DFT results

Ba2TiMnSe6 in P-3m1, +1.5% biaxial strain in the (0001) plane; r²SCAN (remark: not the ground state; without LO-TO splitting); highest zone-center phonon 301 cm-1
CoTe5 in P2/m; GGA-PBEsol (remark: without LO-TO splitting); highest zone-center phonon 236 cm-1
Pt3Cd in Pm-3m, -1.6% biaxial strain in the (001) plane; HSE (remark: without LO-TO splitting); highest zone-center phonon 198 cm-1
wolframite-type NiMoO4 in P2/c, -1.2% uniaxial strain along [100]; r²SCAN (remark: not the ground state; without LO-TO splitting); highest zone-center phonon 844 cm-1 [lab value: unstrained NiMoO4 (P2/c): highest zone-centre phonon = 852 cm⁻¹ (polycrystal, 295 K, Raman spectroscopy)]
Ti2PtPdGa2 in P-6m2, at 8 GPa; PET-MAD-S 1.6 (machine-learned potential) (remark: without LO-TO splitting); highest zone-center phonon 316 cm-1
K6O2S in P-31m; r²SCAN (remark: without LO-TO splitting); highest zone-center phonon 300 cm-1
AgIn3As2Se2 in P-4m2; GGA-PBEsol (remark: without LO-TO splitting); highest zone-center phonon 219 cm-1
V6Pd2CuAu in Amm2, -1% uniaxial strain along [001]; r²SCAN (remark: without LO-TO splitting); highest zone-center phonon 320 cm-1
TlAlPAs in R3m; PET-OMAD-S (machine-learned potential) (remark: without LO-TO splitting); highest zone-center phonon 402 cm-1
Ni3In2Bi in P6/mmm; HSE (remark: without LO-TO splitting); highest zone-center phonon 230 cm-1
NbPt2 in Immm, +1.5% shear strain between [100] and [001]; PET-OMAD-S (machine-learned potential) (remark: without LO-TO splitting); highest zone-center phonon 198 cm-1
Ni2P in Fm-3m; GGA-PBEsol (remark: without LO-TO splitting); highest zone-center phonon 372 cm-1
Cu2ZnPbTe4 in I-42m; PET-OMat-S (machine-learned potential) (remark: without LO-TO splitting); highest zone-center phonon 182 cm-1
BaCu2Ni in R3m; PET-OMat-S (machine-learned potential) (remark: without LO-TO splitting); highest zone-center phonon 231 cm-1
Ag7Sn in Fm-3m, +1.5% biaxial strain in the (111) plane; SevenNet-0 (machine-learned potential) (remark: without LO-TO splitting); highest zone-center phonon 151 cm-1
NbRu2 in Fd-3m; r²SCAN (remark: without LO-TO splitting); highest zone-center phonon 290 cm-1